HSE06 hybrid DFT predicts that PbSTe (space group P6₃mc, No. 186) (on the lattice of SnSTe) has a theoretical band gap of 0.0 eV. HSE06 hybrid DFT predicts that ordered Cs₀.₄Li₀.₆H (space group C2/m, No. 12) has a theoretical band gap of 3.8 eV. HSE06 hybrid DFT predicts that GeSi₅C₅Sn (space group P3m1, No. 156) has a theoretical band gap of 0.0 eV. PBEsol+DMFT predicts that TaW₂MoN₄ (space group Pmm2, No. 25) has a theoretical band gap of 0.0 eV. DFT (PBEsol) predicts that Ti4Nb3MoN4 (space group I4mm) has a theoretical band gap of 0.0 eV. DD-RSH-CAM predicts that W2S3Te (space group Pm) has a theoretical band gap of 1.5 eV. HSE06+D3(BJ) gives TiTeSe4 (space group C2/m) a theoretical band gap of 0.2 eV. r2SCAN+rVV10 gives Zr₂S (space group P6₃/mmc, No. 194) a theoretical band gap of 0.0 eV. HISS gives Sc₂TaPt₃ (space group Immm, No. 71) a theoretical band gap of 0.0 eV. HSE06 hybrid DFT predicts that ordered CdS₀.₄Se₀.₂Te₀.₄ (space group I-4m2, No. 119) has a theoretical band gap of 1.3 eV. HISS predicts that Na₂YBiTe₃Se (space group Pm, No. 6) (-1% biaxial strain in the (010) plane) has a theoretical band gap of 2.3 eV. r2SCAN+D3(BJ) predicts that Mg₆In₂N (space group Fm-3m, No. 225) has a theoretical band gap of 0.0 eV. HSE06 hybrid DFT gives BeCu₂SnSe₄ (space group I-4, No. 82) a theoretical band gap of 1.3 eV. DFT-LDA gives Ti₂GeAsTe₂ (space group P-4m2, No. 115) a theoretical band gap of 0.0 eV. r2SCANh gives Al4GaNAs4 (space group I-4) a theoretical band gap of 2.1 eV. HSE06 hybrid DFT gives In2GaAlAs4 (space group Amm2) a theoretical band gap of 1.0 eV. HSE06 hybrid DFT predicts that beta-TaNO (+2% biaxial strain in the (001) plane, other dimensions held) has a theoretical band gap of 3.1 eV. As measured, unstrained TaNO (P21/c) has a band gap of 2.4 eV (powder, diffuse reflectance). r2SCAN+SOC predicts that Pt₃Au₆ZnHg₂ (space group Cmm2, No. 35) (-2% biaxial strain in the (100) plane) has a theoretical band gap of 0.0 eV. HSE06+D3(BJ) predicts that SiS2-type beryllium diiodide has a theoretical band gap of 4.8 eV. DD-RSH-CAM gives Na2SnF6 (space group P-31m) a theoretical band gap of 12.8 eV. GW (G0W0 from HSE06) gives ordered AlP₀.₂As₀.₈ (space group I-4m2, No. 119) a theoretical band gap of 2.0 eV. HSE06 hybrid DFT predicts that Na₂CdSnS₄ (space group I-4, No. 82) has a theoretical band gap of 3.0 eV. HSE12s+SOC gives Zr3Si4C7 (space group R3m) a theoretical band gap of 1.4 eV. DD-RSH-CAM predicts that ordered Mg₀.₅Zn₀.₅BeSe₁.₅S₀.₅ (space group Cm, No. 8) has a theoretical band gap of 4.0 eV.